With DFT (PBE), we obtain for a neutral N vacancy (site 2 of 2) in β-Sn3N4 [P63/m] (28-atom cell) a mean radial displacement of the defect's first coordination shell (positive outward) of -0.097 angstrom and a maximum host-atom displacement of 0.149 angstrom.
With DFT (PBEsol), we obtain for the (10-10) surface of Ni2In3 [P-3m1] (11.3 Å film) a density of states within about 0.2 eV of the Fermi energy of 0.499 states/eV per atom.
Calculations on the point defect O$_{\mathrm{i}}^{0}$ in rhombohedral NbTaLi$_2$O$_6$ [R3, no. 146] (40-atom supercell, referenced to the pure elements) with DFT (PBE) (remark: doubtful: it includes the strain energy of another functional's geometry) yield a formation enthalpy of 1.97 eV.
Calculations on Hf3ZrC2N2 [Pm] with DFT (PBEsol) yield a density of states within about 0.4 eV of the Fermi energy of 0.223 states/eV per atom.
Calculations on the (001) surface of TiO2 [Pnma] (13.5 Å film) with LDA+U yield an IP of 6.63 eV. Experimentally, TiO2 (P42/mnm) has an ionisation energy of 7.36 eV (single crystal, (001) face, photoelectron spectroscopy).
With HSE06@PBE, we obtain for the (1 1 0) face of cubic aluminium nitride [F$\bar{4}$3m, no. 216] (18.6 Å thick) an EA of 2.53 eV. In experiments on AlN (wurtzite, P63mc), the electron affinity is 1.9 eV (298 K).
With DFT (PBEsol), we obtain for tetragonal Zr$_2$CN [P4/mmm, no. 123] an atomic volume of 12.3 Å³/atom.
Calculations on a free-standing 2D crystal of TaZrHfSe$_6$ with DFT (PBEsol) yield a density of states within about 0.4 eV of the Fermi energy of 0.326 states/eV per atom.